crystal	space group	case	theory	remark	result	experiment
ferroelectric orthorhombic ZrO2(1 0 0) surface	-	10.6 Å film	HSE06@PBE	doubtful: the cells may differ in a second way, such as a distortion that only some of them made, so their differences needn't come from the stated change	E_vac − E_VBM 8.32 eV	-
Cu3Bi2	P-3m1, #164	2D slab, 3 layers	r2SCAN+D3(BJ)	doubtful	density of states N(E) averaged over approximately E_F ± 0.2 eV 0.386 states/eV per atom	-
tetragonal SrTiO3	I4/mcm	-	DFT (PBE)	-	incompressibility 168 GPa	SrTiO3 (cubic perovskite, Pm-3m): bulk modulus 173.3 GPa
ZrMo2S6	Cm, #8	-	PBE+D3(BJ)	-	formation energy per atom -1.08 eV per atom	-
CoTe	P63/mmc, #194	substitutional Fe impurity at the Co site, 25% Fe	DFT (r2SCAN)	doubtful: the average over energy may be far from the value at the Fermi level itself, and can even change the other way	density of states N(E) averaged over approximately E_F ± 0.4 eV 0.790 states/eV per atom	-
monoclinic AlGaO3	C2/m	(100) surface, 11.8 Å film	DFT (PBE)	-	computed band-gap energy 3.31 eV	AlGaO3 (alloy, R-3c): band gap 6.45 eV (film, XPS energy-loss onset)
rhombohedral Sb	R-3m	(0001) surface, 18.4 Å film	PW91	-	vacuum work function 4.30 eV	Sb (R-3m): work function 4.7 eV
ordered GaP0.5Sb0.5	C2, #5	-	PET-OMAD-S (machine-learned potential)	-	Voigt–Reuss–Hill shear modulus 34.28 GPa; Young's modulus (Voigt–Reuss–Hill average) 86.62 GPa; polycrystalline Poisson's ratio ν (Hill average) 0.264; aggregate compressional wave velocity V_P 4.597 km s⁻¹; isotropic aggregate V_S 2.605 km s⁻¹; Θ_D (elastic) 298.9 K	-
GaAl5P6	Pm, #6	substitutional Se impurity at the P site (site 6 of 6), 1 in 12	DFT (PBEsol)	-	a 6.716 Å; unit cell dimension b 3.876 Å; c lattice constant 9.455 Å; ⟨d⟩ from the doped site to its 4 NNs 2.518 Å; ΔV/V (per-atom volumes) 0.473 %	-
InGaAl2O6	R3	neutral Al vacancy (site 2 of 2), 40-atom cell	DFT (PBEsol)	-	average outward breathing displacement of the defect's nearest neighbours 0.200 Å; maximum displacement of a host atom from its unrelaxed position 0.265 Å	-
Cd2Hg2ZnS5(1 0 0) surface	Imm2, #44	6.1 Å film	DFT (PBEsol)	-	surface formation energy 0.39 J/m²	-
InAlAsSb(11-20) surface	R3m, #160	8.7 Å film	PBE+D3	-	computed band-gap energy 0.98 eV	-
MoSeTe	P-3m1	sheet, 1 layer	DFT (LDA)	-	computed band-gap energy 1.32 eV	-
SnSi2CGe2	P3m1	P substituting for C, 1 in 4	r2SCAN+D3(BJ)	-	computed energy gap between occupied and unoccupied states 0.000 eV	-
Ga5P2As2Sb(0 1 0) surface	Cm, #8	4.0 Å film	PBE0@PBE	-	EA 3.06 eV	-
Na3AgI4	P-43m, #215	-	DFT (PBE)	-	static dielectric constant 4.8	-
wurtzite CdTe(10-10) surface	P63mc, #186	3.9 Å film	DFT (PBE)	doubtful: it includes the strain energy of another functional's geometry	surface formation energy 0.14 J/m²	-
Hf2ZrS3	R32, #155	-	MACE-MPA-0 (machine-learned potential)	-	formation energy per atom -1.49 eV per atom	-
GaAl2AsSb2	Cm, #8	neutral Ga antisite on the As site, 30-atom cell	DFT (PBE)	-	computed maximum gap around the Fermi energy 0.521 eV; computed energy gap between occupied and unoccupied states 0.000 eV	-
ordered Ga0.2Al0.8P	I-4, #82	substitutional Se impurity at the P site (next to 4 Al), 1 in 15	vdW-DF-cx	doubtful: it includes the strain energy of another functional's geometry	substitutional energy 0.53 eV	-
Ni	Fm-3m	Mn substituting for Ni, 6.25% Mn	DFT (PBEsol)	doubtful	density of states N(E) averaged over approximately E_F ± 0.4 eV 1.698 states/eV per atom; electron spin polarization in an energy window around E_F -39.96 %; total magnetic moment per cell 7.478 μB; max. atomic spin moment m_s 0.666 μB	-
B20 CoSi	P213, #198	-	SevenNet-l3i5+D3(BJ) (machine-learned potential)	-	volume 10.5 Å³ per atom	-
Sr2PbO4-type Cd2SnO4(0 1 0) surface	-	10.0 Å film	MACE-MPA-0 (machine-learned potential)	-	surface formation energy 0.80 J/m²	-
YSc7In4N12	I4mm, #107	-	HSEsol	-	computed band-gap energy 1.35 eV	-
TiSiO4	Cmmm, #65	-	DFT (PBEsol)	-	incompressibility 256 GPa	-
MnCo(1 1 0) surface	Pm-3m, #221	7.9 Å film	optB86b-vdW	-	density of states N(E) averaged over approximately E_F ± 0.2 eV 1.202 states/eV per atom; electron spin polarization in an energy window around E_F 28.71 %; max. atomic spin moment m_s 3.160 μB	-
Ti3CN2	P-3m1	neutral Ti vacancy (next to 6 N), 24-atom cell	DFT (r2SCAN)	-	density of states N(E) averaged over approximately E_F ± 0.4 eV 0.234 states/eV per atom	-
ZnGa2O4	I41/amd, #141	substitutional Au impurity at the Zn site, 1 in 4	PW91	-	total magnetic moment per cell 0.999 μB; max. atomic spin moment m_s 0.467 μB	-
WMoGeSi3	P4mm	neutral Si-on-Ge antisite, 24-atom cell, from the pure elements	DFT (r2SCAN)	doubtful: it includes the strain energy of another functional's geometry	E_form -0.74 eV	-
GeSiN2O	Cc	(010) surface, 11.4 Å film	DFT (PBE)	-	computed direct band gap 2.391 eV	-
In2AlSb3	Pm, #6	-	DFT (PBEsol)	-	volume 32.7 Å³ per atom	-
WN(10-10) surface	P63/mmc, #194	4.9 Å film	DFT (PBEsol)	-	vacuum work function 4.87 eV	WN (phase not stated): work function 5 eV (capacitor top electrode material)